{"formula": "In5SnSb2AsTe", "sg": "P1", "case": "+2% biaxial strain in the (001) plane", "xc": "BEEF-vdW", "elastic strain energy [meV/atom]": 4.659, "avg. in-plane stress (+ = tension) [GPa]": 1.028}
{"formula": "ZnAl4P4S", "sg": "R3m", "xc": "DFT (r2SCAN)", "E_f [eV/atom]": -0.8}
{"formula": "ilmenite MgTiO3", "case": "-4.5% axial strain in the [0001] direction", "xc": "PBEsol+DMFT", "maximum dynamically screened moment of a d shell in the paramagnetic state [Bohr magnetons]": 0.000, "maximum equal-time d-shell moment [Bohr magnetons]": 1.167}
{"formula": "CuSiPS", "sg": "R3m", "xc": "DFT (PBEsol)", "median photon energy hν for optical transitions [eV]": 4.168}
{"formula": "Ti3Ir2NiGa2Al", "sg": "No. 38", "xc": "DFT (r2SCAN)", "E_f [eV/atom]": -0.8}
{"formula": "HfNb3C2P2", "sg": "No. 156", "xc": "DFT (r2SCAN)", "E_f [eV/atom]": -1.0}
{"formula": "Y6Ru4ZnCd", "sg": "No. 123", "case": "-1.5% axial strain in the [001] direction", "xc": "optPBE-vdW", "density of electronic states g(E) within roughly 0.4 eV on either side of the Fermi level [states/eV per atom]": 0.642}
{"formula": "CaCuO2", "sg": "No. 65", "xc": "DFT (r2SCAN)", "longest Ca–X distance (X = first-shell neighbor) [Å]": 2.536}
{"formula": "rock-salt NaF", "sg": "Fm-3m", "case": "+1.6% biaxial strain in the (001) plane", "xc": "GW (G₀W₀@LDA)", "calculated energy gap [eV]": 10.9, "experiment": "unstrained NaF (Fm-3m): band gap 11.5 eV (approximate value)"}
{"formula": "MoB3", "sg": "No. 166", "xc": "rSCAN", "volume per atom [A^3/atom]": 9}
{"formula": "HgZn6S7", "sg": "R3m", "xc": "r²SCAN+rVV10", "harmonic average of the effective mass of holes over crystal directions [mₑ]": 0.560}
{"formula": "YSeCl", "sg": "No. 59", "xc": "DFT (r2SCAN)", "remark": "doubtful: it includes the strain energy of another functional's geometry", "E_f [eV/atom]": -2.4}
{"formula": "AlOBr", "sg": "No. 59", "xc": "SCAN", "calculated energy gap [eV]": 5.0}
{"formula": "H2Cd2O3", "sg": "P-3m1", "xc": "rev-vdW-DF2", "elastic stiffness coefficient c33 [GPa]": 76.18, "elastic stiffness coefficient c44 [GPa]": 7.05, "Poisson's ratio ν_H in the Hill approximation": 0.355}
{"formula": "Ti2GaC", "sg": "No. 160", "case": "-1% axial strain in the [1-100] direction", "xc": "GAM", "density of electronic states g(E) within roughly 0.2 eV on either side of the Fermi level [states/eV per atom]": 0.330, "avg. Fermi velocity v_F [10⁵ m/s]": 4.410}
{"formula": "ordered Ge2.5Si0.5C2", "sg": "No. 160", "xc": "r²SCAN+rVV10", "density of electronic states g(E) within roughly 0.2 eV on either side of the Fermi level [states/eV per atom]": 0.277}
{"formula": "Fe2Ni9As", "sg": "P4/mmm", "xc": "DFT (r2SCAN)", "volume per atom [A^3/atom]": 11}
{"formula": "Pb4CdSe3Te2", "sg": "No. 166", "xc": "PET-OMat-S (machine-learned potential)", "shear modulus (VRH average) [GPa]": 14.01, "E_Hill [GPa]": 38.06, "elastic stiffness coefficient c11 [GPa]": 57.83, "elastic stiffness coefficient c12 [GPa]": 39.13, "elastic stiffness coefficient c13 [GPa]": 36.00, "elastic stiffness coefficient c33 [GPa]": 65.33}
{"formula": "CoNi3Au3In3", "sg": "No. 156", "xc": "SevenNet-l3i5 (machine-learned potential)", "shear modulus (VRH average) [GPa]": 25.25, "E_Hill [GPa]": 70.17, "elastic stiffness coefficient c11 [GPa]": 135.9, "elastic stiffness coefficient c12 [GPa]": 99.04, "elastic stiffness coefficient c13 [GPa]": 71.11, "elastic stiffness coefficient c33 [GPa]": 200.7}
{"formula": "Sc4RhCo2Hg", "sg": "No. 166", "case": "-2.4% (0001) biaxial strain", "xc": "DFT (r2SCAN)", "density of electronic states g(E) within roughly 0.2 eV on either side of the Fermi level [states/eV per atom]": 0.640, "spin polarisation of the electronic states near the Fermi level [%]": -10.25, "maximum atom-resolved spin moment [Bohr magnetons]": 1.539}
{"formula": "Mn2Fe3Pt2Ni3", "sg": "No. 123", "xc": "DFT (PBEsol)", "remark": "doubtful", "elastic stiffness coefficient c13 [GPa]": 154.4, "elastic stiffness coefficient c33 [GPa]": 286.4, "elastic stiffness coefficient c44 [GPa]": 123.1, "maximum atom-resolved spin moment [Bohr magnetons]": 3.266, "Poisson's ratio ν_H in the Hill approximation": 0.286, "longitudinal wave velocity of the polycrystalline aggregate [km s⁻¹]": 5.142}
{"formula": "Mg2ZrPbO6", "sg": "No. 146", "xc": "hybrid DFT (HSE06)", "calculated minimum vertical band gap [eV]": 4.138, "harmonic average of the effective mass of holes over crystal directions [mₑ]": 2.100}
{"formula": "zinc-blende BeS", "sg": "F-43m", "case": "+1% biaxial strain in the (001) plane", "xc": "PBEsol+D3(BJ)", "volume per atom [A^3/atom]": 14}
{"formula": "Hf2FeIn", "sg": "No. 123", "xc": "DFT (PBEsol)", "volume per atom [A^3/atom]": 18}
{"formula": "PuRh3", "sg": "No. 221", "xc": "hybrid DFT (HSE06)", "volume per atom [A^3/atom]": 16, "experiment": "volume 16.51 Å³/atom (diffraction)"}
{"formula": "AuAg4", "sg": "No. 139", "xc": "PET-MAD-S 1.6 (machine-learned potential)", "compression modulus [GPa]": 91}
{"formula": "Cu3AuSn6", "sg": "No. 166", "xc": "vdW-DF-C09", "remark": "doubtful: it includes the strain energy of another functional's geometry", "E_f [eV/atom]": 0.0}
{"formula": "Bi2GeN2O2", "sg": "No. 164", "xc": "DFT-LDA", "harmonic average of the effective mass of holes over crystal directions [mₑ]": 0.929}
{"formula": "Nb5MoSn2", "sg": "P-4m2", "case": "-3% biaxial strain in the (001) plane", "xc": "r²SCAN+rVV10", "density of electronic states g(E) within roughly 0.2 eV on either side of the Fermi level [states/eV per atom]": 0.786}
{"formula": "SnY4S7", "sg": "No. 164", "case": "with the lattice vectors of SnBi4S7", "xc": "vdW-DF-cx", "calculated energy gap [eV]": 1.4}
{"formula": "LaYScAlO6", "sg": "No. 146", "case": "+1.6% (0001) biaxial strain", "xc": "DFT (PBEsol)", "static dielectric constant": 26}
{"formula": "CaCoAuSi2", "sg": "No. 119", "xc": "SevenNet-0 (machine-learned potential)", "shear modulus (VRH average) [GPa]": 23.99, "E_Hill [GPa]": 66.48, "elastic stiffness coefficient c11 [GPa]": 121.2, "elastic stiffness coefficient c12 [GPa]": 68.89, "elastic stiffness coefficient c13 [GPa]": 88.55, "elastic stiffness coefficient c33 [GPa]": 158.5}